Q: What does rVV10 give for rhombohedral PbAs2S2Te2 (space group R-3m)?
A: The calculated electronic band gap is 0.36 eV.

Task: estimate the PBE+D3(BJ) result for WTaS2Te2 (space group P3m1).
Answer: Fermi-level density of states 0.779 states/eV per atom

Task: estimate the PBE0@PBE result for tetragonal calcium yttrium gallium oxide (CaYGaO4) (space group I4mm).
Answer: calculated smallest valence-to-conduction band gap at the same k-point 6.572 eV

Task: estimate the GW (G0W0@PBE) result for cubic hafnium platinum silicide (HfPtSi) (space group F-43m) (+2% biaxial strain in the (110) plane, other dimensions held).
Answer: calculated smallest valence-to-conduction band gap at the same k-point 1.973 eV

Task: estimate the DFT-r2SCAN result for rhombohedral manganese zirconium oxide (MnZrO3) (space group R3c) (-3% biaxial strain in the (0001) plane).
Answer: largest local magnetic moment (spin contribution) 4.423 Bohr magnetons

Q: What does DFT-PBE give for monoclinic ordered Hf0.5Ti0.5B (space group P2_1/m) (-1% biaxial strain in the (001) plane)?
A: The atomic volume is 11.8 A^3/atom.

Q: What does DFT (LDA) give for trigonal cadmium(II) selenide (CdSe) (space group P3_221)?
A: The E_f is -0.45 eV atom⁻¹.
When CdSe (P63mc) is measured, the formation enthalpy is -144 kJ/mol (at 298 K, from vapour pressures and emf measurements).

Q: What does PBE+D3 give for trigonal InBNP (space group P3m1) (at 4 GPa) (remark: without LO-TO splitting)?
A: The highest Γ-point phonon frequency is 941 cm-1.

Task: estimate the revPBE result for B2 nickel monoaluminide (-1.5% biaxial strain in the (001) plane).
Answer: density of states N(E) averaged over approximately EF ± 0.2 eV 0.434 states/eV per atom, average Fermi velocity 7.089 10⁵ m/s and mean biaxial stress (tension positive) -1.857 GPa

Q: What does DFT-r2SCAN give for half-Heusler ZrCoBi (+4.5% biaxial strain in the (110) plane, other dimensions held)?
A: The nearest-neighbor distance averaged over all atoms is 2.716 angstrom, the shortest Bi nearest-neighbour distance is 2.737 angstrom and the maximum distance from Bi to its first-shell neighbors is 2.781 angstrom.

Task: estimate the optB88-vdW result for hexagonal ordered In0.5Ga0.5S (space group P-6m2).
Answer: lowest optical-branch frequency at the BZ center (negative for an imaginary mode) 27.72 cm-1

Task: estimate the DFT-r2SCAN result for skutterudite-type NiSb3.
Answer: lowest optical-branch frequency at the BZ center (negative for an imaginary mode) 67.58 cm-1